Calculated properties

In (R-3m, #166) was studied in PET-MAD-S 1.6 (machine-learned potential), where its average volume per atom equals 32.1 Å^3/atom. As measured, In (I4/mmm) has a volume of 26.14 Å³/atom (diffraction).
Within DFT-LDA, WMoSe4 (P-6m2) is found to have a computed bandgap energy of 0.75 eV. In the lab, Mo0.5W0.5Se2 (monolayer, P63/mmc) shows an optical gap of 1.65 eV (monolayer, 12 K, photoluminescence).
TiNF (F-43m, #216) (with the lattice vectors of ZrNF) was studied in GW (G₀W₀@PBE), where its computed Eg^dir equals 2.821 eV.
Within HSE06@PBE, an ultrathin sheet of Zn2PI (remark: doubtful) is found to have a conduction band minimum below the vacuum level of 2.85 eV.